Simulation summary

DFT-r2SCAN predicts that CdK2SiTe4 (space group I-42m) has a V/N of 34 Å3/atom.
DFT-r2SCAN predicts that FeYB (space group P4/nmm) (remark: doubtful: it relaxed to a cell whose proportions differ from the given one's by over 8%) has a V/N of 16 Å3/atom.
PBEsol+D3 gives CaMg2Ag4 (space group I4/mmm) a V/N of 19 Å3/atom.
MS0 gives Cu2SrGeSe4 (space group P3_221) (remark: doubtful: the cell isn't fully relaxed) a V/N of 24 Å3/atom.
DFT-r2SCAN predicts that Co2Ta2GeSi (space group Pmc2_1) has a V/N of 13 Å3/atom.
DFT-PBEsol gives Ba2Fe13O22 (space group Cmce) (remark: doubtful) a V/N of 10 Å3/atom.
GFN1-xTB (tight binding) predicts that Ti5VC6 (space group C2/m) (-0.75% (100) biaxial strain) has a V/N of 9 Å3/atom.
DFT-HSE06 predicts that AuPd5Ge3 (space group P6_3/mcm) (pressure: 2.5 GPa) has a V/N of 15 Å3/atom.
DFT-PBEsol gives Bi2S2Se (space group Immm) a V/N of 29 Å3/atom.
r2SCAN+D3(BJ) gives GaBNAs (space group Cmm2) a V/N of 18 Å3/atom.
PET-OMAD-S (machine-learned potential) gives Y5N (space group R-3m) (-1.5% axial strain in the [1-100] direction) a V/N of 25 Å3/atom.
DFT-HSE06 predicts that SnMn3 (space group Pm-3n) (remark: not the ground state) has a V/N of 19 Å3/atom. Experimentally, SnMn3 (P63/mmc) has a volume of 15.77 Å³/atom (diffraction).
DFT (LDA) gives Al6N2P3As (space group P3m1) (-1% (0001) biaxial strain) a V/N of 17 Å3/atom.
DFT-PBEsol predicts that La5As4P (space group R-3m) has a V/N of 28 Å3/atom.
MS2 predicts that CoAu2MgC (space group P4/mmm) has a V/N of 14 Å3/atom.
DFT-PBEsol gives Ir2Ta (space group Cmmm) (-1.5% axial strain in the [100] direction) a V/N of 15 Å3/atom.